Calculated properties

| crystal | symmetry | system | theory | result | experiment |
|---|---|---|---|---|---|
| O$_{4}$TiV | I$\bar{4}$m2, No. 119 | -3% biaxial strain in the (110) plane, other dimensions held | GGA-PBE | mean nearest-neighbour distance 1.891 Å; d$_{min}$(Ti–first shell) 1.898 Å; longest Ti bond length in the first coordination shell 2.011 Å | - |
| Al$_{4}$Cr$_{2}$O$_{9}$ | Pbam, No. 55 | - | r²SCAN | magnetization M 0.40 μB per atom | - |
| ordered Ga$_{0.5}$Al$_{0.5}$P | P3m1, No. 156 | -3% uniaxial strain along [11-20] | GGA-PBEsol | low-frequency dielectric constant 11.5 | - |
| alpha-GeS | - | - | HSE06@PBE | computed direct band gap 1.766 eV | smallest direct gap 1.6 eV (single crystal, room-temperature absorption) |